With DD-r2SCANH, we obtain for SrPbSn2O6 [I-42m] a theoretical band gap of 3.68 eV.

Calculations on Cs3Rb2CuBiSb [R3m] (4 GPa) with PBE0 yield a theoretical band gap of 2.45 eV.

Calculations on Kr [Fm-3m] (8 GPa) with DFT (LDA) yield a theoretical band gap of 7.47 eV. Experiment gives Kr (solid, Fm-3m) at ambient pressure a band gap of 11.7 eV.

Calculations on SrTa4O11 [P6322] (+2% uniaxial strain along [1-100]) with DFT-HSE06 yield a theoretical band gap of 5.06 eV.

Calculations on ordered Si0.5Ge0.375Sn0.125 [Amm2] with DFT-HSE06 yield a theoretical band gap of 0.50 eV.

Calculations on BaCuSeF [P4/nmm] (same cell size and shape as SrCuSeF) with GW (G₀W₀@HSE06) yield a theoretical band gap of 2.70 eV. In experiments on unstrained BaCuSeF (P4/nmm), the band gap is 3.0 eV (optical measurement).

Calculations on PdCu2Zn2 [R-3m] (on the lattice of PdAu2Zn2) with DFT-HSE06 yield a theoretical band gap of 0.00 eV.

With HISS, we obtain for ordered HgSe0.125Te0.875 [Pmm2] a theoretical band gap of 0.16 eV.

With DFT-HSE06, we obtain for WAl2 [P6422] (at 4 GPa) a theoretical band gap of 0.00 eV.

With DSH, we obtain for Pb2CdBr6 [P-31m] (-1.5% strain applied along the [11-20] axis) a theoretical band gap of 4.39 eV.

With OFR2, we obtain for Ge7C [Pmm2] ((010) plane strained biaxially by +3%, remaining dimensions unchanged) a theoretical band gap of 0.00 eV.

With r2SCAN0, we obtain for CaCdNb4O12 [C2/m] a theoretical band gap of 5.96 eV.